Simulation summary

Q: What does RPBE give for Fe$_{2}$SeTe (space group C222)?
A: The magnetic moment per atom is 0.00 Bohr magnetons per atom.

Q: What does rev-vdW-DF2 give for MoSn$_{2}$S$_{6}$ (space group C2/m) (+1% uniaxial strain along [100])?
A: The magnetic moment per atom is 0.08 Bohr magnetons per atom.

Q: What does PBE give for Mn$_{3}$CoSi$_{4}$ (space group R3) (-3% uniaxial strain along [0001])?
A: The magnetic moment per atom is 0.22 Bohr magnetons per atom.

Q: What does rev-vdW-DF2 give for FeCo$_{3}$ (space group Pmm2) (-0.5% biaxial strain in the (001) plane)?
A: The magnetic moment per atom is 1.75 Bohr magnetons per atom.

Q: What does PBEsol give for Nb2TiVO8 (space group Pmmm) (+3% biaxial strain in the (001) plane, other dimensions held)?
A: The magnetic moment per atom is 0.17 Bohr magnetons per atom.

Task: estimate the PBE+U result for AgCoF11Zr2 (space group P-1, no. 2).
Answer: magnetic moment per atom 0.20 Bohr magnetons per atom

Q: What does PBE+D3(BJ) give for HfVSe$_{4}$ (space group P$\bar{3}$m1)?
A: The magnetic moment per atom is 0.18 Bohr magnetons per atom.

Q: What does rSCAN give for L10 NiFe (space group P4/mmm)?
A: The magnetic moment per atom is 1.73 Bohr magnetons per atom.
As measured, NiFe (alloy, Fm-3m) has a saturation moment per atom of 1.64 μB (magnetic induction).

Q: What does PBE give for Rb2InMnP2 (space group Cmce)?
A: The magnetic moment per atom is 0.00 Bohr magnetons per atom.

Q: What does rSCAN give for Sr2CoMoO6 (space group Fm-3m) (under an applied pressure of 2 GPa)?
A: The magnetic moment per atom is 0.30 Bohr magnetons per atom.

Task: estimate the PBE result for CdNiSe$_{2}$ (space group R3m).
Answer: magnetic moment per atom 0.25 Bohr magnetons per atom

Task: estimate the PBEsol result for FeNi$_{3}$B$_{2}$ (space group Fmm2) (+1% uniaxial strain along [010]) (remark: not the ground state).
Answer: magnetic moment per atom 0.32 Bohr magnetons per atom